- MoWGeSi$_3$ in P4mm, #99: DFT (LDA) electronic density of states near the Fermi level (within about 0.4 eV) 0.137 states/eV per atom
- PbGeO$_3$ in Pm$\bar{3}$m, #221, -1% uniaxial strain along [001]: SCAN atomic volume 11.2 Å³/atom; vs observed: unstrained PbGeO3 (R-3): volume = 17.08 Å³/atom (293 K, diffraction)
- Sn$_6$Mn$_6$Sc in P6/mmm, #191, no spin: LDA (VWN) (remark: doubtful) electronic density of states near the Fermi level (within about 0.4 eV) 1.649 states/eV per atom
- Ni$_4$O$_5$ in Cmcm, #63: MACE-MPA-0 (machine-learned potential) Voigt–Reuss–Hill shear modulus 75.57 GPa, Young's modulus E in the Hill approximation 201.0 GPa